Computed values

[PET-OMat-S (machine-learned potential)] Fe3Al3Se4O4 (R3m): volume = 15.5 Å³ per atom
[LDA] copper indium sulfide (CuInS2) (#156): volume = 20.4 Å³ per atom [experimental value: CuInS2 (I-42d): volume 21.22 Å³/atom (diffraction)]
[LDA] Ba2TiSnO6 (barium titanium tin oxide) (#123), +0.5% isotropic strain within the (001) plane: volume = 13.1 Å³ per atom
[PBE+D3(BJ)] AlBNP (Pmm2): volume = 11.0 Å³ per atom
[LDA] boron phosphide (BP) (#42): volume = 16.0 Å³ per atom [experimental value: BP (F-43m): volume 11.68 Å³/atom (diffraction)]
[LDA] rutile TaO2 (P42/mnm): volume = 11.5 Å³ per atom [experimental value: TaO2 (I41/a): volume 11.31 Å³/atom (diffraction)]
[GFN1-xTB (tight binding)] SnSi4C5 (#160): volume = 11.6 Å³ per atom
[MACE-MPA-0 (machine-learned potential)] Pb2RuTiO6 (lead ruthenium titanium oxide) (#87): volume = 12.7 Å³ per atom
[LDA] ZrTiPb2 intermetallic (#51), ε_[100] = +3%, uniaxial: volume = 21.5 Å³ per atom
[PBE+D3(BJ)] Bi4S3Te3 (#160), ε_[1-100] = -2%, uniaxial: volume = 29.0 Å³ per atom
[MACE-MPA-0 (machine-learned potential)] Li6CdZn intermetallic (#166), -3.6% isotropic strain within the (0001) plane: volume = 16.6 Å³ per atom
[PBEsol] PbMg2Se3 (P-3m1): volume = 22.9 Å³ per atom
[PET-OMat-S (machine-learned potential)] Li3SbNi2O6 (#15), +1.5% isotropic strain within the (100) plane: volume = 10.1 Å³ per atom [experimental value: unstrained Li3SbNi2O6 (C2/m): volume 9.40 Å³/atom (298 K, diffraction)]
[MACE-MPA-0 (machine-learned potential)] δ-molybdenum mononitride (#186), ε_[0001] = +3%, uniaxial (remark: doubtful): volume = 10.1 Å³ per atom [experimental value: unstrained MoN (P63mc): volume 10.01 Å³/atom (diffraction)]
[MACE-MPA-0 (machine-learned potential)] Co2AgPd intermetallic (#187), ε_[1-100] = -0.8%, uniaxial: volume = 14.0 Å³ per atom
[PET-OMAD-S (machine-learned potential)] In2Ga5As7 (indium gallium arsenide) (#160), +1% isotropic strain within the (0001) plane: volume = 24.7 Å³ per atom
[r2SCAN] Ca3Zr2SnO9 (P4/mmm), at 3 GPa: volume = 13.4 Å³ per atom
[PBEsol] HfTaNb2N4 (R-3m): volume = 10.7 Å³ per atom
[PBE] Pt2AgCu5 intermetallic (#65), +0.75% isotropic strain within the (010) plane: volume = 13.7 Å³ per atom
[PBE+D3(BJ)] Au2BrI (#38), -1% isotropic strain within the (010) plane: volume = 27.5 Å³ per atom
[PET-MAD-S 1.6 (machine-learned potential)] TaNbAsP (#44), -2% isotropic strain within the (001) plane: volume = 16.3 Å³ per atom
[PBEsol] NbWO5 (I4mm), at 1.5 GPa: volume = 18.1 Å³ per atom
[PBE] silver sulfide (Ag2S) (#224) (remark: doubtful): volume = 26.8 Å³ per atom [experimental value: Ag2S (P21/c): volume 18.90 Å³/atom (diffraction)]
[AM05] sodium hexafluoroantimonate (NaSbF6) (#225): volume = 18.7 Å³ per atom [experimental value: volume 17.13 Å³/atom (diffraction)]